Calculated properties

According to r2SCAN+U, Cu2Ta2O7 [P-1] has a density of 6.94 g/cm³ and an energy above competing phases of 93 meV/atom. According to r2SCAN+rVV10, beta-gallium mononitride(331) (remark: may be polar) has a surface energy of 2.88 J/m2. According to r2SCAN+rVV10, BiSb3Se6(100) [P21/m] has a surface energy of 0.22 J/m2. At the DFT-r2SCAN level, Dy2Hg3(20-1) [P21/m] shows a surface energy of 0.95 J/m2. According to r2SCAN+rVV10, Ba2SrO3 [Immm] has a shear modulus of 43 GPa and a Young's modulus of 110 GPa. According to DFT-r2SCAN, Ba3Si2B6O16 [P-1] has a net magnetic moment of 0.00 μB/atom. At the the Bethe-Salpeter equation (on r2SCAN's bands) level, β-gallium sesquioxide [C2/m] (gap: G0W0) shows a binding energy of the lowest singlet exciton by the Bethe-Salpeter equation of 0.255 eV, a height of the first bright exciton above the lowest singlet of 0.000 meV, a separation of the lowest singlet from the first that isn't dark of 0.000 meV, a total oscillator strength of the first bright exciton of 0.34 per nm³ and a best-polarised oscillator strength of the first bright exciton of 1.0 per nm³. Experimentally, Ga2O3 (C2/m) has an exciton binding of 0.12 eV (by spectroscopic ellipsometry, on a single crystal). At the DFT-r2SCAN level, Ca5CdO6 [C2/m] (temperature: 300) shows a lattice thermal conductivity in its best direction at 300 K by the Boltzmann equation in r2SCAN of 9.65 W/(m K), a mean lattice thermal conductivity with one isotope of each element at 300 K by the Boltzmann equation in r2SCAN of 8.41 W/(m K), a share of the heat-carrying phonons' scattering that is by four-phonon collisions at 300 K by the Boltzmann equation in r2SCAN of 10.0 %, a free path beyond which half of the heat is carried at 300 K by the Boltzmann equation in r2SCAN of 55.4 nm, a lattice thermal conductivity along a at 300 K by the Boltzmann equation in r2SCAN of 9.15 W/(m K) and a lattice thermal conductivity along b at 300 K by the Boltzmann equation in r2SCAN of 7.37 W/(m K). At the phonons alone in r2SCAN, at 300 K level, TiNbB2 [Amm2] shows a mean free path of electrons at 300 K in r2SCAN, with any correction for spin-orbit coupling of 8.9 nm and a phonon-limited resistivity at 300 K of 13.52 μΩ cm. At the DFT-r2SCAN level, Zr4CN [C2/m] shows a spin polarisation of the current, negative for the minority spin of 0.00 %, a lowest plasma frequency of any direction of 3.69 eV, a highest plasma frequency of any direction of 4.40 eV, a resistivity times mean free path of 12.2 10⁻¹⁶ Ω m², a resistivity times mean free path, along the best axis of 10.8 10⁻¹⁶ Ω m² and a resistivity times mean free path, along the worst axis of 15.7 10⁻¹⁶ Ω m². According to DFT-r2SCAN, Cu3TiTe4 [P-43m] has a volume of 26.0 Å³/atom. According to r2SCAN, with a whole hole, MgRhP [P21/c] (element: P, hole: whole) has a first inflection of the P K edge with a whole hole of 2143.7 eV, a first peak of the P K edge with a whole hole of 2145.8 eV, a cross-section at the first peak of the P K edge with a whole hole of 0.195 Mb and a tallest peak of the P K edge with a whole hole of 2145.8 eV. According to Boltzmann transport with scattering in proportion to the density of states (r2SCAN's bands fitted to HSE06's, with spin-orbit coupling), BiSb3Te6 [R3m] (temperature: 600, bands: hse06, doping: 19) has a Seebeck coefficient with 10¹⁹ electrons per cm³ at 600 K, with scattering in proportion to the density of states of 10 μV/K and a Seebeck coefficient with 10¹⁹ holes per cm³ at 600 K, with scattering in proportion to the density of states of 77 μV/K. According to DFT-r2SCAN, Cu2HgSiSe3S [Cm] has a lattice thermal conductivity along a at 300 K by the Boltzmann equation in r2SCAN of 1.37 W/(m K), a lattice thermal conductivity along b at 300 K by the Boltzmann equation in r2SCAN of 1.35 W/(m K), a lattice thermal conductivity along c at 300 K by the Boltzmann equation in r2SCAN of 1.14 W/(m K), a free path beyond which half of the heat is carried at 300 K by the Boltzmann equation in r2SCAN of 56.8 nm, a mean lattice thermal conductivity with one isotope of each element at 300 K by the Boltzmann equation in r2SCAN of 1.25 W/(m K) and a share of the heat-carrying phonons' scattering that is by four-phonon collisions at 300 K by the Boltzmann equation in r2SCAN of 23.8 %. According to DFT-r2SCAN, ZrTa2N4 [C2/m] has a ratio of the second-greatest to the greatest of the three principal plasma energies of 0.98, a share of sunlight that a flat surface absorbs of 49 %, a transmittance of daylight through a film 10 nm thick of 63 %, a plasmonic quality −ε1/ε2 at 633 nm of 0.51, a reflectance at 633 nm of 46 % and a contrast of the reflectance between polarisations at 633 nm of 43 points. According to DFT-r2SCAN, MnMoN2(012) [Pbcm] has a surface energy of 2.24 J/m2.